DFT results

* orthorhombic ordered Hf0.5Ti0.5O2 (P21212): rSCAN theoretical band gap 3.00 eV; vs expt.: Hf0.5Ti0.5O2 (orthorhombic, Pbcn): optical gap = 3.42 eV (film, as deposited, indirect allowed transition, XPS Hf:Ti 0.48:0.52, optical absorption)
* rhombohedral Cd5Se6Zn (R3): HSE06@PBE theoretical band gap 1.40 eV
* TiO2 (Pnma): PW91 theoretical band gap 2.95 eV; vs expt.: TiO2 (phase not stated): band gap = 3.2 eV (pure)
* tetragonal platinum dialuminide (I4/mmm): DFT-LDA theoretical band gap 0.00 eV; vs expt.: PtAl2 (Fm-3m): band gap = 0 eV (a metal, no gap)
* rhombohedral ordered CdSe0.5Te0.5 (R3m), +2% biaxial strain in the (0001) plane: WC (remark: doubtful: the gap is so narrow that the bands may be crossed or inverted) theoretical band gap 0.14 eV
* B13N2 (R-3m), at 8 GPa: r2SCAN meta-GGA theoretical band gap 0.00 eV
* Mg4CdSnO6 (P-3m1): TASK theoretical band gap 0.87 eV
* trigonal AlGaNSb (P3m1): vdW-DF theoretical band gap 0.00 eV
* In3GaAs4 (R3m), +0.8% biaxial strain in the (0001) plane: LAK theoretical band gap 0.35 eV; vs expt.: unstrained In3GaAs4 (alloy, F-43m): band gap = 0.57 eV (13 K, photoluminescence)
* monoclinic O8Si3Zr (C2): mBJ theoretical band gap 6.78 eV
* ordered In0.5Ga0.5Se, two-dimensional crystal, +1% uniaxial strain along a shortest lattice vector: HSE06@PBE theoretical band gap 2.36 eV
* tetragonal ordered AlP0.25As0.5Sb0.25 (I-42m): HSE06 hybrid DFT theoretical band gap 1.84 eV
* HfWO5 (I4mm): r2SCAN meta-GGA theoretical band gap 1.95 eV
* In2SeS (P63mc), at 2 GPa: HSE06@PBE theoretical band gap 1.34 eV
* orthorhombic GeSi4Sn (Imm2), -0.75% biaxial strain in the (001) plane: DFT-LDA theoretical band gap 0.22 eV
* tetragonal HgSiTe4Zn (I-4): PW91 theoretical band gap 1.09 eV
* LiMnC2O6 (R32): PBE+D2 theoretical band gap 0.00 eV
* monoclinic HfN4Si2 (Cc), at 6 GPa: GFN1-xTB (tight binding) theoretical band gap 1.35 eV
* rhombohedral InO4ScZn (R3m): DFT (PBEsol) theoretical band gap 1.80 eV
* epsilon-bismuth(III) oxide, +1% biaxial strain in the (100) plane, other dimensions held: HSE06@PBE theoretical band gap 3.38 eV; vs expt.: unstrained Bi2O3 (α, monoclinic, P21/c): band gap = 2.8 eV
* rhombohedral C3GeSi4 (R3m): rev-vdW-DF2 theoretical band gap 0.00 eV
* tetragonal O6SnSr2Ti (I4/m): HSEsol theoretical band gap 4.70 eV
* TiGeO4 (F-43m), at 3 GPa: r2SCAN meta-GGA theoretical band gap 5.02 eV
* rhombohedral La2NiO6Zn (R-3), -1.5% uniaxial strain along [0001]: DFT-LDA theoretical band gap 1.00 eV